compound	symmetry	system	theory	result	experimental value
Ac4TeSeS4	P21/m, no. 11	-	r²SCAN+rVV10	shear modulus G 32 GPa; Young's modulus E 83 GPa	-
Mo$_{3}$Ni$_{2}$O$_{12}$	Pbcn	-	r²SCAN+U	shear modulus G 33 GPa; Young's modulus E 77 GPa	-
SrB2C2	I4/mcm	-	r²SCAN	ρ 3.73 g cm⁻³; energy relative to the most stable decomposition products -33 meV/atom; atomisation energy per atom 6.26 eV/atom	-
MgNaSCl	Pnma	(001)-oriented surface	r²SCAN	surface energy per unit area 0.38 J/m²	-
SrSiN$_{2}$	I$\bar{4}$2d	-	r²SCAN	mean atomic volume 13.1 Å³/atom	SrSiN2 (P21/c): volume 13.71 Å³/atom (150 K, diffraction)
Nb$_{11}$Pt$_{2}$N$_{10}$	P3m1	-	r²SCAN	ρ 9.54 g cm⁻³; energy relative to the most stable decomposition products 129 meV/atom; atomisation energy per atom 6.77 eV/atom; density of states at the Fermi level 0.24 per eV per atom	-
SnCr$_{2}$F$_{8}$	P$\bar{1}$	-	r²SCAN	bulk modulus 24 GPa	-
Ac3BiS3	R3c	neutral S vacancy	r²SCAN+rVV10	M$_{tot}$(with vacancy) − M$_{tot}$(pristine) 0.00 μB	-
Li3Ir3In2	P-4m2	-	r²SCAN+rVV10	ΔE$_{f}$ -0.19 eV/atom	-
MoO3	C2/c	-	LDA	net spin moment 0.00 Bohr magnetons per atom	-
Sc$_{4}$Se$_{2}$S	Cmmm	-	r²SCAN	elongation of the Wulff shape 1.15; flatness of the Wulff polyhedron 1.01; dominant facet family's share of the equilibrium crystal shape (ECS) area 70 %; area-averaged γ of the equilibrium crystal shape (ECS) 0.55 J/m²; formation energy of a 5 nm nanoparticle -1.473 eV/atom; particle sphericity from the Wulff construction 0.80	-
BiAgK$_{2}$	Cmcm	-	HSE	calculated direct band gap 1.65 eV	-
Y3Pt4	R-3	(41-50) surface	r²SCAN	E$_{vac}$ − E$_{F}$ 3.45 eV	-
Y5AgBi3	P63/mcm	-	r²SCAN	ΔE$_{f}$ -0.77 eV/atom	-
CdLi$_{2}$SiTe$_{4}$	I$\bar{4}$	-	HSE06+D3	ΔE$_{f}$ -0.58 eV/atom	-
YLaS$_{4}$	P2$_{1}$	-	rev-vdW-DF2	ρ 4.63 g cm⁻³; energy relative to the most stable decomposition products 8 meV/atom	-